Calculated properties

Na2Mg6(CO3)7 (P321); HSE06; theoretical minimum direct band gap: 7.16 eV; ρ_calc: 2.92 g cm⁻³; energy above the lowest-energy combination of other phases: 13 meV atom⁻¹
TlBaF₅ (Pbcm, no. 57); HSE06; theoretical minimum direct band gap: 4.94 eV
Li₂MoTe₃ (Pc, no. 7); r2SCAN; theoretical minimum direct band gap: 0.62 eV
BaLaMnF₇ (P2₁/c, no. 14); HSE06; theoretical minimum direct band gap: 6.04 eV; ρ_calc: 5.10 g cm⁻³
MgIn₂SiN₄ (P2₁/m, no. 11); r2SCAN; theoretical minimum direct band gap: 0.98 eV
GaGeAs₂ (Cm, no. 8); HSE06; theoretical minimum direct band gap: 1.33 eV
Li₂BaSiO₄ (P6₃cm, no. 185); HSE06; theoretical minimum direct band gap: 6.31 eV
InAl₄N₅ (P2₁, no. 4); HSE06; theoretical minimum direct band gap: 4.21 eV; ρ_calc: 4.33 g cm⁻³; energy above the lowest-energy combination of other phases: 33 meV atom⁻¹ [experiment: Al0.8In0.2N (alloy, P63mc): band gap = 4.24 eV (film, along c, 300 K, spectroscopic ellipsometry)]
C₂F₄ (P2₁/c, no. 14); HSE06; theoretical minimum direct band gap: 6.46 eV
LiSi₂N₃ (Cmc2₁, no. 36); HSE06; theoretical minimum direct band gap: 6.99 eV; ρ_calc: 3.01 g cm⁻³; energy above the lowest-energy combination of other phases: -106 meV atom⁻¹
Li3Te2 (P-3m1); r2SCAN; theoretical minimum direct band gap: 0.94 eV
AlHfF₇ (P2₁/c, no. 14); r2SCAN+rVV10; theoretical minimum direct band gap: 7.40 eV
Th₂TcAuSnTe (R3m, no. 160); HSE06; theoretical minimum direct band gap: 0.51 eV
SiO₂ (Pn3̄m, no. 224); r2SCAN; theoretical minimum direct band gap: 6.32 eV [experiment: SiO2 (P42/mnm): optical gap = 8.75 eV (single crystal, 290 K, optical absorption threshold)]
BaTiS₃ (Pnma, no. 62); r2SCANh; theoretical minimum direct band gap: 0.94 eV; bandgap calculated with spin–orbit coupling (SOC): 0.90 eV; ρ_calc: 3.96 g cm⁻³; energy above the lowest-energy combination of other phases: -12 meV atom⁻¹ [experiment: BaTiS3 (hexagonal, P63cm): band gap = 0.3 eV (approximate value)]
Ba₃Ti₂S₆ (I4/mmm, no. 139); HSE06; theoretical minimum direct band gap: 1.43 eV; ρ_calc: 3.97 g cm⁻³; energy above the lowest-energy combination of other phases: 21 meV atom⁻¹
chalcopyrite MgGeSb₂; r2SCAN+rVV10; theoretical minimum direct band gap: 0.75 eV
Zn₃TiO₅ (P6₃/mmc, no. 194); r2SCAN; theoretical minimum direct band gap: 2.50 eV
Be₃P₄ (C222₁, no. 20); r2SCAN+rVV10; theoretical minimum direct band gap: 1.79 eV
NaV(SO₄)F₂ (P2₁/c, no. 14); r2SCAN+U; theoretical minimum direct band gap: 0.99 eV
Cu₃Zn₂Ga₃S₈ (P4̄, no. 81); HSE06; theoretical minimum direct band gap: 2.28 eV; bandgap calculated with spin–orbit coupling (SOC): 2.27 eV
Sn₂OS₃ (C2/m, no. 12); r2SCAN+rVV10; theoretical minimum direct band gap: 1.01 eV
CuB2O4 (R-3); r2SCAN+U; theoretical minimum direct band gap: 2.25 eV [experiment: CuB2O4 (I-42d): optical gap = 4.0 eV (roughly, the edge of charge-transfer absorption, at an unstated temperature)]
B₅AsN₄ (P2₁/c, no. 14); r2SCAN+rVV10; theoretical minimum direct band gap: 2.03 eV
Mo₂SbO₆ (P4₂/mnm, no. 136); r2SCAN+U; theoretical minimum direct band gap: 1.31 eV
La2MoO6 (P21/c); HSE06; theoretical minimum direct band gap: 3.39 eV; bandgap calculated with spin–orbit coupling (SOC): 3.34 eV [experiment: La2MoO6 (I-42m): band gap = 3.65 eV (powder, absorption edge from reflection spectrum)]
CoCrZrO5 (P21/c); r2SCAN+U; theoretical minimum direct band gap: 1.58 eV
zinc-blende LiBr; HSE06; theoretical minimum direct band gap: 6.23 eV [experiment: LiBr (Fm-3m): band gap = 7.6 eV]
Sr2ZnSiS5 (P4/nmm); r2SCAN; theoretical minimum direct band gap: 2.48 eV
Zn₂In₂Se₅ (C2, no. 5); r2SCAN+rVV10; theoretical minimum direct band gap: 1.41 eV
RaBiO3 (R-3); HSE06; theoretical minimum direct band gap: 1.72 eV
K₄FeTe₃ (Pnma, no. 62); r2SCAN; theoretical minimum direct band gap: 1.70 eV